Task: estimate the PBE result for a (110) slab of InAl₃ (space group Pmmm, no. 47) (4.8 Å thick layer).
Answer: surface energy 0.6 J m-2

Q: What does PBE give for a neutral vacant Na site in NaCrSSe (space group R3m, no. 160) (simulation box of 28 atoms)?
A: The average outward relaxation of the first-neighbor shell around the defect is 0.015 Å and the largest host-atom relaxation distance is 0.084 Å.

Q: What does MACE-MPA-0 (machine-learned potential) give for SiGe (space group P2₁, no. 4)?
A: The volume is 20 Å³/atom.

Task: estimate the PBEsol result for a neutral vacant Sn site in Cu₃Sn (space group P6₃/mmc, no. 194) (simulation box of 24 atoms).
Answer: electronic density of states near the Fermi level (within about 0.4 eV) 0.293 states/eV per atom

Task: estimate the rev-vdW-DF2 result for WSnSe₄ (space group P-6m2, no. 187).
Answer: ΔE_f -0.2 eV/atom

Q: What does PBE+SOC give for a two-dimensional crystal of Mo₄SeS₃Te₄ (remark: doubtful)?
A: The conduction band minimum below the vacuum level is 3.5 eV.

Q: What does r²SCAN give for Lu₂TaNbO₈ (space group I-4m2, no. 119)?
A: The ΔH_mix relative to LuNbO₄ (I41/amd) and LuTaO₄ (I41/amd) is 0.064 meV per atom and the m_h* (harmonic average over directions) is 1.533 m_e.

Q: What does PBEsol give for In₄GaPAs₄ (space group R3m, no. 160)?
A: The wavenumber of the lowest-lying optical phonon at the Brillouin zone centre (negative if imaginary) is 31.65 cm⁻¹.

Q: What does PBEsol give for a (11-20) slab of LiCrPBr (space group P3m1, no. 156) (3.5 Å thick layer)?
A: The highest spin moment of any atom is 2.942 μ_B.

Q: What does LDA give for a two-dimensional crystal of boron nitride (space group P-6m2, no. 187) (1-layer-thick film)?
A: The cleaving energy is 0.3 J m-2.

Task: estimate the PBEsol result for Ta2NbTe6 (space group C2/m).
Answer: wavenumber of the lowest-lying optical phonon at the Brillouin zone centre (negative if imaginary) 52.52 cm⁻¹

Task: estimate the PBE result for a neutral Zn-on-Te antisite in ZnTe (space group F-43m) (32-atom cell, Te-rich).
Answer: E_form 4.6 eV

Task: estimate the LDA result for a two-dimensional crystal of ZrSnSSe₃ (space group Cm, no. 8) (1-layer-thick film).
Answer: conduction band minimum below the vacuum level 5.4 eV

Q: What does PBEsol give for Ge₈CoSi₂₃ (space group I-42m, no. 121) (remark: doubtful: the moment doesn't fit the electron count, so bands are partly filled on this k-mesh)?
A: The highest spin moment of any atom is 0.293 μ_B.

Task: estimate the PBE result for IrNiCu (space group P3m1, no. 156).
Answer: electronic density of states near the Fermi level (within about 0.4 eV) 1.183 states/eV per atom, spin polarisation in the vicinity of the Fermi level -19.57 % and highest spin moment of any atom 0.514 μ_B

Q: What does LDA give for Al at the C position in Ge₅C (space group I-4m2, no. 119) (substituted fraction x = 1/5)?
A: The electronic density of states near the Fermi level (within about 0.4 eV) is 0.147 states/eV per atom.

Q: What does r2SCAN+rVV10 give for P at the Se position in Ge₃SSeTe (space group Cm, no. 8) (substituted fraction x = 1/4)?
A: The calculated largest eigenvalue gap in the neighborhood of the Fermi level is 0.466 eV and the calculated occupied-unoccupied gap is 0.000 eV.

Task: estimate the PBEsol result for a (11-20) slab of MgCdSe₂ (space group R-3m, no. 166) (7.9 Å thick layer).
Answer: conduction band minimum below the vacuum level 4.5 eV

Q: What does PBE give for the (110) surface of zinc-blende GaP (space group F-43m) (3.9 Å film)?
A: The surface energy is 0.6 J m-2.
Experimentally, the (110) surface of GaP (F-43m) has a surface energy of 1.5 J/m² (single crystal, (110) face, indentation bend fracture).

Q: What does LDA give for WSSe (space group Cm)?
A: The calculated largest eigenvalue gap in the neighborhood of the Fermi level is 0.797 eV and the calculated occupied-unoccupied gap is 0.797 eV.
Measurements on WSSe (P3m1) find an optical gap of 1.89 eV (film, 1 layer, 4 K, reflectance contrast and photoluminescence).

Q: What does r²SCAN give for TaTe4 (space group P4/mcc) (remark: doubtful: the k-mesh, or the interpolation on it, may be too coarse)?
A: The highest Γ-point phonon frequency of the simulation cell is 176.3 cm⁻¹.

Task: estimate the PET-MAD-S 1.6 (machine-learned potential) result for a two-dimensional crystal of Bi₂ScIn₃Sb₂Te₁₂.
Answer: mixing enthalpy ΔH_mix with respect to BiIn₂SbTe₆ and BiSc₂SbTe₆ in the same 2D structure 0.902 meV per atom

Task: estimate the PBEsol result for C at the N position (site 2 of 6) in Ga₅AlN₆ (space group P3m1, no. 156) (substituted fraction x = 1/24).
Answer: substitution energy 3.6 eV

Q: What does r²SCAN give for H substituting for O (site 3 of 6) in Al3GaO6 (space group Cm) (1 in 24)?
A: The substitution energy is 7.8 eV.

Q: What does PBEsol give for the (110) surface of Li4C2PN3 (space group Amm2) (6.0 Å film)?
A: The ionization energy is 4.7 eV.

Q: What does PBE give for a (100) slab of TiNbGeSi₃ (space group C2, no. 5) (8.4 Å thick layer) (remark: doubtful: it includes the strain energy of another functional's geometry)?
A: The surface energy is 1.8 J m-2.

Task: estimate the PBE result for a (100) slab of NbWCr₂N₂ (space group P4/nmm, no. 129) (4.5 Å thick layer) (remark: doubtful).
Answer: workfunction 4.3 eV

Q: What does rev-vdW-DF2 give for a (110) slab of rocksalt tin selenide (6.3 Å thick layer) (remark: doubtful)?
A: The workfunction is 4.4 eV.
In experiments on SnSe (Pnma), the work function is 3.9 eV.

Task: estimate the PBE result for a neutral Ca vacancy in Ba2CaWO6 (space group I4/m) (40-atom cell, from the pure elements) (remark: doubtful: it includes the strain energy of another functional's geometry).
Answer: E_form 9.1 eV

Q: What does PBE give for Bi substituting for Sn (10-fold site) in PtAuSn4 (space group R-3m) (1 in 16)?
A: The substitution energy is 0.4 eV.

Q: What does vdW-DF-C09 give for GeBi2Te4 (space group R-3m)?
A: The volume is 32 Å³/atom.
In the lab, GeBi2Te4 (R-3m) shows a volume of 29.61 Å³/atom (diffraction).

Task: estimate the LDA result for I at the S position (site 1 of 3) in Pt₄S₃Se₅ (space group P3m1, no. 156) (substituted fraction x = 1/9).
Answer: electronic density of states near the Fermi level (within about 0.4 eV) 0.285 states/eV per atom